Calculations on rhombohedral B2Al5P2As5 (R3m) with PBE+D3 yield a volume of 19.8 Å3/atom.

With GGA-PBE, we obtain for orthorhombic Hf2Ca2SiCl5 (Immm) a volume of 23.9 Å3/atom.

Calculations on hexagonal vanadium nitride (P63/mmc) (-1% biaxial strain in the (0001) plane) with r²SCAN yield a volume of 8.5 Å3/atom. Experimentally, unstrained VN (Fm-3m) has a volume of 8.79 Å³/atom (diffraction).

With GGA-PBE, we obtain for rhombohedral bismuth arsenide (R3m) a volume of 29.1 Å3/atom.

With r²SCAN, we obtain for tetragonal TiAl2SrO6 (I-42m) a volume of 9.9 Å3/atom.

With LDA, we obtain for orthorhombic NiPtGeSi (Pmn21) (+0.8% biaxial strain in the (100) plane) a volume of 13.9 Å3/atom.

With PET-OMAD-S (machine-learned potential), we obtain for B3N2P (Imm2) a volume of 7.6 Å3/atom.

With GGA-PBEsol, we obtain for Sc3CoB2C2 (Imm2) (-1% biaxial strain in the (010) plane) a volume of 11.5 Å3/atom.

Calculations on Heusler SnCuRh2 with LDA yield a volume of 14.1 Å3/atom. As measured, it has a volume of 14.51 Å³/atom (diffraction).

Calculations on SnGe3Si8 (P3m1) (+1.2% biaxial strain in the (0001) plane) with GGA-PBEsol yield a volume of 22.2 Å3/atom.

With PBE+D3(BJ), we obtain for monoclinic ReMo3S5Se3 (Cm) a volume of 18.0 Å3/atom.

With PET-OMat-S (machine-learned potential), we obtain for CuIr3Ni2 (P3m1) a volume of 13.2 Å3/atom.